First-principles data

HSE predicts that a substitutional mercury impurity at the sodium site in NaIO$_2$F$_2$ (Cmcm, #63) (1 out of 4) has a computed widest gap in the density of states around E$_F$ of 2.953 eV, a computed highest occupied to lowest unoccupied eigenvalue gap of 1.205 eV and a largest local spin magnetic moment μ$_{spin}$ of 0.486 μ_B.
HSE06+D3(BJ) predicts that SnSi$_3$C$_4$ (P-43m, #215) has a computed widest gap in the density of states around E$_F$ of 2.481 eV and a computed highest occupied to lowest unoccupied eigenvalue gap of 2.481 eV.
HSE gives Al$_5$PAs$_4$ (P1, #1) a computed widest gap in the density of states around E$_F$ of 2.113 eV and a computed highest occupied to lowest unoccupied eigenvalue gap of 2.113 eV.
GGA-PBEsol predicts that a substitutional yttrium impurity at the barium site in TiHfSrBaO$_6$ (F-43m, #216) (1 out of 4) has a computed widest gap in the density of states around E$_F$ of 2.636 eV and a computed highest occupied to lowest unoccupied eigenvalue gap of 0.000 eV.
LDA gives a neutral selenium vacancy defect in ZnHgSSe (R3m, #160) (supercell of 28 atoms) a computed widest gap in the density of states around E$_F$ of 0.650 eV and a computed highest occupied to lowest unoccupied eigenvalue gap of 0.650 eV.
r²SCAN gives Ga$_2$InPAs$_2$ (Cm, #8) a computed widest gap in the density of states around E$_F$ of 0.933 eV and a computed highest occupied to lowest unoccupied eigenvalue gap of 0.933 eV.
PBE0+D3(BJ)-ATM gives In3GaO6 (R3) a computed widest gap in the density of states around E$_F$ of 3.380 eV and a computed highest occupied to lowest unoccupied eigenvalue gap of 3.380 eV.
rev-vdW-DF2 gives neutral selenium on the tellurium site in WSeTe (P-6m2, #187) (supercell of 24 atoms) a computed widest gap in the density of states around E$_F$ of 0.687 eV and a computed highest occupied to lowest unoccupied eigenvalue gap of 0.687 eV.
HSE03 predicts that a substitutional selenium impurity at the iodine site (site 3 of 6) in 6H-cadmium diiodide (P3m1, #156) (doped with 16.7% selenium) has a computed widest gap in the density of states around E$_F$ of 1.926 eV, a computed highest occupied to lowest unoccupied eigenvalue gap of 0.000 eV, a total spin magnetic moment of the cell of 1 μ_B and a largest local spin magnetic moment μ$_{spin}$ of 0.460 μ_B. In the lab, undoped CdI2 (phase not stated) shows a band gap of 3.1 eV (bulk).
vdW-DF-cx predicts that a substitutional sulfur impurity at the fluorine site in fluorite calcium difluoride (1 out of 16) has a computed widest gap in the density of states around E$_F$ of 5.261 eV and a computed highest occupied to lowest unoccupied eigenvalue gap of 0.000 eV. As measured, undoped CaF2 (Fm-3m) has a band gap of 12.0 eV.
LAK predicts that a substitutional tin impurity at the gallium site in AlGaInP$_3$ (P3m1, #156) (1 out of 4) (remark: doubtful) has a computed widest gap in the density of states around E$_F$ of 1.432 eV.
optB88-vdW predicts that Cd5Hg2ZnSe8 (Cm) has a computed widest gap in the density of states around E$_F$ of 0.336 eV and a computed highest occupied to lowest unoccupied eigenvalue gap of 0.336 eV.
AM05 gives a neutral Mg vacancy in MgZn4O5 (R-3m) (40-atom cell) (remark: doubtful: the moment doesn't fit the electron count, so bands are partly filled on this k-mesh) a computed widest gap in the density of states around E$_F$ of 1.241 eV and a computed highest occupied to lowest unoccupied eigenvalue gap of 0.000 eV. Measurements on Zn0.8Mg0.2O (alloy, wurtzite, P63mc) find an optical gap of 3.75 eV (film, 300 K, nominal composition, Mg fraction 0.1725 by EDX, Tauc plot of absorption).
HSE gives a substitutional mercury impurity at the aluminum site (site 2 of 2) in Al$_2$InScS$_6$ (R3, #146) (doped with 12.5% mercury) a computed widest gap in the density of states around E$_F$ of 2.259 eV, a total spin magnetic moment of the cell of 1 μ_B and a largest local spin magnetic moment μ$_{spin}$ of 0.092 μ_B.
GGA-PBEsol predicts that a neutral chlorine vacancy defect in rock salt rubidium chloride (Fm-3m, #225) (supercell of 32 atoms) has a computed widest gap in the density of states around E$_F$ of 4.084 eV and a computed highest occupied to lowest unoccupied eigenvalue gap of 0.154 eV. Experiment gives undoped RbCl (NaCl structure, Fm-3m) a band gap of 8.5 eV.
BLYP gives tetragonal γ-lithium aluminium oxide a computed widest gap in the density of states around E$_F$ of 4.964 eV and a computed highest occupied to lowest unoccupied eigenvalue gap of 4.964 eV.
HSE06@PBE gives chlorargyrite (silver monochloride) a computed widest gap in the density of states around E$_F$ of 2.357 eV and a computed highest occupied to lowest unoccupied eigenvalue gap of 2.357 eV. Experiment gives it a band gap of 3.3 eV (approximate).
HSE predicts that Cd$_4$S$_2$SeTe (Pm, #6) has a computed widest gap in the density of states around E$_F$ of 1.231 eV and a computed highest occupied to lowest unoccupied eigenvalue gap of 1.231 eV.
B3LYP+D3(BJ)-ATM gives cubic strontium titanium trioxide a computed widest gap in the density of states around E$_F$ of 3.666 eV and a computed highest occupied to lowest unoccupied eigenvalue gap of 3.666 eV. When SrTiO3 (Pm-3m) is measured, the band gap is 3.2 eV (298 K).
LDA gives a substitutional carbon impurity at the nitrogen site (site 1 of 3) in AlGa$_5$N$_6$ (P31m, #157) (doped with 16.7% carbon) a computed widest gap in the density of states around E$_F$ of 2.124 eV and a computed highest occupied to lowest unoccupied eigenvalue gap of 0.000 eV.
HSE03 gives a neutral beryllium vacancy defect in Mg$_2$BeS$_2$Se (P3m1, #156) (supercell of 24 atoms) a computed widest gap in the density of states around E$_F$ of 2.627 eV, a computed highest occupied to lowest unoccupied eigenvalue gap of 0.597 eV, a total spin magnetic moment of the cell of 1.998 μ_B and a largest local spin magnetic moment μ$_{spin}$ of 0.396 μ_B.
PW91 predicts that InSc$_2$YN$_4$ (I-4m2, #119) has a computed widest gap in the density of states around E$_F$ of 0.762 eV and a computed highest occupied to lowest unoccupied eigenvalue gap of 0.762 eV.
GGA-PBE gives a neutral sulfur vacancy defect (next to 3 Cd and 1 Mg) in MgCdS$_2$ (P3m1, #156) (supercell of 36 atoms) a computed widest gap in the density of states around E$_F$ of 1.887 eV and a computed highest occupied to lowest unoccupied eigenvalue gap of 1.887 eV.
HSEsol gives a substitutional aluminum impurity at the scandium site in magnesium scandium sulfide (I4$_1$/amd, #141) (1 out of 8) a computed widest gap in the density of states around E$_F$ of 2.596 eV and a computed highest occupied to lowest unoccupied eigenvalue gap of 2.596 eV. In experiments on undoped MgSc2S4 (Fd-3m), the band gap is 3.0 eV (powder, 300 K, optical).